Calculated properties

Experimentally, TaN (P6/mmm) has a volume of 11.28 Å³/atom (diffraction). Within DFT (PBE), δ-TaN in Fm-3m is found to have an atomic volume of 10.8 Å³ per atom. Within DFT (PBEsol), Al1 Pt1 Y1 in #189 is found to have an atomic volume of 19.3 Å³ per atom. Within DFT (PBEsol), Pb2Cd3ZnSe6 in P4/mmm is found to have an atomic volume of 23.8 Å³ per atom. Within PET-OMAD-S (machine-learned potential), Cu2 La1 Si2 in #139 (+4.5% uniaxial strain along [110]) is found to have an atomic volume of 16.8 Å³ per atom.